DFT results

crystal	symmetry	functional	formation energy [eV/atom]	measured
lead tellurite	P21/c	DFT (r2SCAN)	-1.18	-
Ba2Sc2O4(CO3)	P-3m1	DFT (r2SCAN)	-2.98	-
PbAl6P6Te2S24	P1	r2SCAN+rVV10	-0.63	-
gallium oxyhydroxide	R3m	DFT (r2SCAN)	-1.70	GaO(OH) (Pnma): formation enthalpy -705.1 kJ/mol, or -1.827 eV/atom (powder, from solubility measurements and heat-capacity entropy)
Na5Pr4Ge4O16F	I-4	DFT (r2SCAN)	-2.61	-
LuPtSn	P-62m	DFT (r2SCAN)	-1.13	-
Cu2HgSiSe2S2	C2	DFT (r2SCAN)	-0.42	-
Sc2C	R-3m	DFT (r2SCAN)	-0.58	-
AlTa3S6	P6322	hybrid DFT (HSE06)	-1.26	-
LiLa3Y3Al3Se14	P1	r2SCAN+rVV10	-1.84	-
VP2O7	P21/c	DFT (r2SCAN)	-2.43	-
trifluorosulfonium tetrafluoroborate	P213	optB86b-vdW	-2.26	(SF3)(BF4) (phase not stated): formation enthalpy -2025 kJ/mol (298 K)
Mo4O11F	Pc	r2SCAN+U	-1.97	-
TaW4SiB2	I4/mcm	DFT (r2SCAN)	-0.36	-
Au2InGa3	P-4m2	DFT (r2SCAN)	-0.22	-
PbThN2	R-3m	r2SCAN+rVV10	-0.85	-
K2BaO	Cmcm	DFT (r2SCAN)	-1.31	-
SmHgW2O8	P-1	r2SCAN+rVV10	-2.45	-
Ca2Nd2O3N	R-3m	DFT (r2SCAN)	-2.77	-
Ga2AlAs3	Imm2	HSEsol	-0.50	-
Ca3B7C13	Pmm2	DFT (r2SCAN)	-0.24	-
Sr2MgBi2	Cmc21	r2SCAN+rVV10	-0.97	-
HfNb3C3N	P4mm	DFT (r2SCAN)	-0.88	-
V6ReFe3	R-3m	DFT (r2SCAN)	-0.14	-
FeSi-type RuGe	-	DFT (r2SCAN)	-0.26	-
Li2BaEr4Te6	R3m	DFT (r2SCAN)	-1.46	-
Ba2CdNbO6	Fm-3m	DFT (r2SCAN)	-2.58	-
Sr2In3GaAs4	P3m1	DFT (r2SCAN)	-0.79	-
Co4AlSi6P	P-43m	DFT (r2SCAN)	-0.39	-
LiInSiS4	Imma	r2SCAN+rVV10	-0.86	-
LiPd2Cu2	Amm2	DFT (r2SCAN)	-0.23	-
TaIr	Pmma	DFT (r2SCAN)	-0.64	-